DFT results

[Boltzmann equation in the hybrid HSE06] CuTaO3 [C2/m], temperature: 300: mean lattice thermal conductivity at 300 K by the Boltzmann equation in HSE06 = 4.36 W/(m K), lattice thermal conductivity in its worst direction at 300 K by the Boltzmann equation in HSE06 = 2.54 W/(m K), ratio of the best direction's lattice thermal conductivity to the worst's at 300 K by the Boltzmann equation in HSE06 = 2.74, mean width of the phonons, as a share of their frequency, at 300 K by the Boltzmann equation in HSE06 = 2.32 %, share of the lattice thermal conductivity that is tunnelling between modes at 300 K by the Boltzmann equation in HSE06 = 6.93 %
[rev-vdW-DF2] chalcopyrite ZnSnAs2 [I-42d]: volume = 26 Å³ per atom [experiment: volume 25.04 Å³/atom (diffraction)]
[r2SCAN] RhPdSn [Pnma]: width of the hyperbolic range of photon energy = 0.00 eV, chroma C* = 7, lightness L* = 78, redness a* = -2, yellowness b* = 6, least plasma energy over polarisations = 3.73 eV
[r2SCAN] NbMo3 [Immm]: volume = 16 Å³ per atom
[Meep, on r2SCAN] PrAlGe [I4_1md]: contrast of the mask's dense lines = 92.3 %, mask's difference in best focus between two pitches = 12.2 nm
[r2SCAN] Cu7Zn9 [Pm-3m], (211) surface: surface energy = 1.4 J/m²
[r2SCAN] CuPS3 [P4_2/mnm]: net moment = 0.0 μB per atom
[r2SCAN+U] Sc3MoO6 [R-3]: volume = 12 Å³ per atom
[a fit to the RPA's screening (on r2SCAN's bands)] Mg2ZnS3 [Cmc21]: inverse range of the screening = 1.22 Å⁻¹
[harmonic phonons in HSE06 (as a correction to r2SCAN's, with PBEsol+U's Born charges)] wolframite-type NiWO4: root-mean-square displacement of O along one axis at 298 K by HSE06 = 0.073 Å, mean frequency of O's phonons by HSE06 = 491 cm⁻¹
[r2SCAN+rVV10] Ta7Mo [P4/mmm]: ratio of the second-greatest to the greatest of the three principal plasma energies = 1, share of sunlight that a flat surface absorbs = 33 %, transmittance of daylight through a film 10 nm thick = 33 %, plasmonic quality −ε1/ε2 at 1064 nm = 2.85, reflectance at 1064 nm = 90 %, contrast of the reflectance between polarisations at 1064 nm = 1 points
[r2SCAN] LiY2AlO(101) surface [P4/mmm]: work function = 3.1 eV
[r2SCANh] Ag2CdO4 [I4_1/amd]: net moment = 0.0 μB per atom
[r2SCAN+rVV10] Sc2CO(10-17) surface [R-3m]: surface energy = 1.8 J/m²
[derived from HSE06, and from the Bethe-Salpeter equation (on r2SCAN's bands, from G0W0's gap), with any spin-orbit correction] Sr3GeO5 [I4cm]: photon energy of the first bright exciton, with its try's spin-orbit shift = 4.96 eV
[r2SCAN] rock-salt SrS: energy of formation = -2.5 eV per atom [experiment: formation enthalpy -108.3 kcal/mol, or -2.348 eV/atom (298 K)]
[r2SCAN] TiNbCu [P4/nmm]: ratio of the second-greatest to the greatest of the three principal plasma energies = 1, share of sunlight that a flat surface absorbs = 37 %, transmittance of daylight through a film 10 nm thick = 20 %, plasmonic quality −ε1/ε2 at 633 nm = 0.21, reflectance at 633 nm = 62 %, contrast of the reflectance between polarisations at 633 nm = 7 points
[r2SCAN0] monoclinic SrAl2O4: volume = 14 Å³ per atom [experiment: volume 13.71 Å³/atom (diffraction)]
[Boltzmann equation in PBEsol] Cs2SnF6 [P-3m1], temperature: 300: mean width of the phonons, as a share of their frequency, at 300 K by the Boltzmann equation in PBEsol = 12.87 %
[r2SCAN] YFe5B2 [Immm], (010) surface: surface energy = 2.3 J/m²
[r2SCAN] Ti8C2N3 [C2/m]: London penetration depth without defects in r2SCAN, with any correction for spin-orbit coupling = 79 nm, coherence length without defects in r2SCAN, with any correction for spin-orbit coupling = 1171 nm, product of λ and the phonons' mean square energy in r2SCAN, with any correction for spin-orbit coupling = 626 meV², logarithmic mean energy of the phonons that couple = 33.5 meV
[AMSET, without screening, in r2SCAN with spin-orbit coupling] Tl2GeS3 [P-1], temperature: 600, carriers: holes, doping: 19: mobility of holes at 600 K by AMSET = 2 cm²/(V s), Seebeck coefficient with 10¹⁹ holes per cm³ at 600 K by AMSET = 481 μV/K, peak power factor with holes at 600 K by AMSET = 4.4 μW/(cm K²)
[r2SCAN] Sc4SeS5 [C2/m]: net moment = 0.0 μB per atom
[r2SCAN+rVV10] Ca5Al2Bi6(120) surface [Pbam]: work function = 3.8 eV
[r2SCAN] Ti6In2O [C2/m]: volume = 16 Å³ per atom
[r2SCAN+rVV10] InSe3(010) surface [P1]: surface energy = 0.2 J/m²
[r2SCAN+rVV10] PrPd2Sn4 [Cmcm], (201) surface: surface energy = 1.1 J/m²
[r2SCAN] La2PdCu3 [Imm2]: bulk modulus = 77 GPa
[MPB, on r2SCAN with the gap of HSE06] La3BiO6 [R-3], gap: own, wavelength: 532, height: 106: least pitch of two waveguides at 532 nm = 824 nm
[r2SCAN, from the elastic constants] ScGaO3 [C2/m]: longitudinal sound speed of a polycrystal = 7.45 km/s, shear sound speed of a polycrystal = 3.92 km/s, Debye temperature from the elastic constants = 568 K
[DD-r2SCANH] Rb2DyP5O15 [Cc] (remark: 4f levels left out): excess of the least direct gap over the band gap by DD-r2SCANH = 0.09 eV
[r2SCAN] CuNbO3 [C2/m]: electronic permittivity by r2SCAN = 5.78